Computed values

Al₃AuLi₂O₆ in C2/m
functional: DFT-PBE
directionally averaged hole effective mass (harmonic mean): 0.368 m0

Sr2HfZrN4 in C2/m, +4.5% uniaxial strain along [100]
functional: DFT-PBEsol
energy difference ΔE with respect to the unstrained lattice: 27.12 meV atom⁻¹
σ (uniaxial, tension positive): 13.63 GPa

KPdIn in F-43m, at 4.5 GPa
functional: DFT-PBE
near-Fermi-level density of states (DOS, window half-width ≈ 0.2 eV): 0.504 states/eV per atom

ordered In₀.₅Ga₁.₅O₃ in R3
functional: PET-MAD-S 1.6+D3(BJ) (machine-learned potential)
volume: 10.3 Å3/atom

Al₂Ga₆P₇As in P3m1, +2.25% biaxial strain parallel to (0001)
functional: PET-OMat-S (machine-learned potential)
volume: 22.0 Å3/atom

AlGaInP₃ in Cm
functional: DFT-PBE
unit cell dimension a: 13.25 angstrom
b-axis length: 3.991 angstrom
unit-cell edge length c: 5.658 angstrom
calculated density: 3.737 g/cm³
mean distance to the closest neighbouring atom: 2.409 angstrom
lattice parameter β (conventional cell): 115.3 °

Ga₃Ag₃TaY in P-4m2, +1% biaxial strain parallel to (110)
functional: DFT-r2SCAN
energy difference ΔE with respect to the unstrained lattice: 1.799 meV atom⁻¹
average in-plane normal stress (+ tensile, − compressive): 1.541 GPa

GaSc₃Cu₂O₈ in R-3m, +3% biaxial strain parallel to (11-20)
functional: DFT-PBE
max. atomic spin moment ms: 0.589 Bohr magnetons
energy difference ΔE with respect to the unstrained lattice: 12.05 meV atom⁻¹
average in-plane normal stress (+ tensile, − compressive): 5.415 GPa

MoRu₂CN₂ in P3m1
functional: DFT-PBEsol
volume: 10.0 Å3/atom

ordered Sn₀.₅Si₀.₅C in P3m1
functional: DFT-PBEsol
static dielectric constant ε0: 12.0

B20 CoSi in P2₁3
functional: DFT-PBE
remark: doubtful
C12: 145.5 GPa
Hill-averaged Poisson ratio: 0.274
polycrystalline longitudinal sound velocity: 7.514 km s⁻¹
experimental value: C12 131.3 GPa (single crystal, 300 K)

ordered Sn₀.₂₅Ge₀.₇₅ in P-4m2, +2% biaxial strain parallel to (100)
functional: DFT (LDA)
volume: 25.3 Å3/atom

TaGe in F-43m
functional: DFT-PBEsol
volume: 24.1 Å3/atom

rock-salt TiN in Fm-3m
functional: DFT (LDA)
volume: 9.1 Å3/atom
experimental value: volume 9.51 Å³/atom (diffraction)

NiFe₃Li₄O₈ in R-3m
functional: WC
max. atomic spin moment ms: 1.295 Bohr magnetons

LiZn3SbO6 in R-3c
functional: DFT-PBEsol
calculated VBM–CBM gap: 1.57 eV